Within DFT-PBEsol, the SrAlSiH(11-20) surface in P3m1 (film thickness 12.6 Å) is found to have an electron affinity of 3.57 eV. Zn$_{3}$Sn$_{2}$SiO$_{9}$ in C2 was studied in DFT-HSE06, where its formation energy equals -1.71 eV/atom. $\mathrm{Li_{Cu}}$ in AuCu$_{3}$ in P6$_{3}$/mmc (1/18 substitution) was studied in DFT (LDA), where its density of states within about 0.4 eV of the Fermi level equals 0.290 states/eV per atom. the TiAu$_{2}$Al(110) surface in P4/mmm (film thickness 6.5 Å) was studied in PBEsol+SOC, where its work function equals 4.48 eV. Within HISS+SOC, the Y$_{2}$Pt$_{2}$Sn(100) surface in P4/mbm (film thickness 7.6 Å) is found to have a work function of 3.39 eV. Within PET-MAD-S 1.6 (machine-learned potential), neutral $\mathrm{In_{Mg}}$ (site 4 of 4) in Sr$_{2}$Mg$_{5}$In$_{3}$ in P-4m2 (30-atom supercell, referenced to the pure elements) is found to have a formation energy of -0.84 eV. AuCoO$_{2}$ in R-3m was studied in DFT-r2SCAN, where its calculated band gap equals 0.57 eV. Na$_{6}$FeS$_{4}$ in P6$_{3}$mc was studied in SOGGA, where its density of states within about 0.4 eV of the Fermi level equals 0.303 states/eV per atom, its spin polarisation near the Fermi level equals -99.66 % and its largest spin moment on one atom equals 3.149 μB. Within vdW-DF2, neutral $\mathrm{N_{i}}$ in MgAg$_{6}$Al in P-6m2 (periodic cell with 24 atoms) is found to have a density of states within about 0.4 eV of the Fermi level of 0.283 states/eV per atom. Neutral $\mathrm{Va_{C}}$ (site 1 of 3) in Hf$_{4}$NbC$_{5}$ in C2/m (30-atom supercell, referenced to the pure elements) was studied in TM (remark: doubtful: it includes the strain energy of another functional's geometry), where its formation energy equals 1.42 eV. Within HSE06+D3(BJ), $\mathrm{Cl_{S}}$ (next to 3 Sn) in Sn$_{3}$GeS$_{4}$Se$_{4}$ in P2/m (1/8 substitution) is found to have a calculated widest gap near the Fermi level of 0.966 eV and a calculated gap between filled and empty levels of 0.000 eV. Sc$_{6}$RuIr$_{4}$ in Immm was studied in BEEF-vdW, where its calculated band gap equals 0.00 eV. Within DFT (LDA), the (110) surface of RbKS in Pnma (10.6 Å film) (remark: doubtful: it includes the strain energy of another functional's geometry) is found to have a surface energy of 0.41 J/m2. $\mathrm{Se_{S}}$ in Y$_{8}$BTe$_{4}$S$_{3}$ in R-3m (1/6 substitution) was studied in DFT-r2SCAN, where its density of states within about 0.4 eV of the Fermi level equals 0.321 states/eV per atom. Within DFT-r2SCAN, $\mathrm{Li_{Ni}}$ in NiCuGa$_{4}$ in Fmmm (1/4 substitution) is found to have a mean distance from the doped site to its 10 nearest neighbours of 2.559 Å and a change in volume per atom of 1.389 %. In substituting for Al in MoCo3Al2 in P4/mmm (12.5% In) was studied in DFT-HSE06, where its density of states within about 0.4 eV of the Fermi level equals 0.244 states/eV per atom. ferropseudobrookite (FeTi$_{2}$O$_{5}$) was studied in DFT-PBEsol, where its volume equals 11.3 Å³/atom. In the lab, it shows a volume of 11.62 Å³/atom (diffraction). Within DFT-HSE06, $\mathrm{Cu_{Pd}}$ (site 1 of 3) in Sr$_{2}$Pd$_{4}$ZnP$_{3}$ in P-4m2 (1/16 substitution) is found to have a substitution energy of 0.73 eV. Within DFT-PBEsol, W substituting for Zr in Zr2RhPt3Si4 in P-4m2 (1 in 8) is found to have a substitution energy of 3.99 eV. Within HSEsol, the Ca$_{2}$PdH$_{4}$(100) surface in I4/mmm (film thickness 3.5 Å) is found to have a calculated band gap of 1.79 eV. Within r2SCAN+SOC, the orthorhombic RuB$_{2}$(100) surface (film thickness 18.5 Å) (remark: doubtful: it includes the strain energy of another functional's geometry) is found to have a surface energy of 2.70 J/m2. the Cs$_{2}$AgVS$_{4}$(010) surface in Fddd (film thickness 7.0 Å) was studied in PET-OMAD-S+D3(BJ) (machine-learned potential), where its surface energy equals 0.40 J/m2. Within MACE-MPA-0 (machine-learned potential), La5GaSe4 in I4/m is found to have a shear modulus (Hill average) of 32.37 GPa, a Young's modulus (Hill average) of 82.99 GPa, an elastic constant C11 of 133.5 GPa, an elastic constant C12 of 36.28 GPa, an elastic constant C13 of 20.06 GPa and an elastic constant C33 of 150.5 GPa. $\mathrm{Hg_{Zn}}$ (9-fold site) in Y$_{3}$Zn$_{4}$Al$_{7}$ in C2/m (1/12 substitution) was studied in DFT-r2SCAN, where its lattice constant a equals 15.85 Å, its lattice constant b equals 4.193 Å, its lattice constant c equals 9.831 Å, its mean distance from the doped site to its 9 nearest neighbours equals 2.872 Å and its change in volume per atom equals 0.983 %.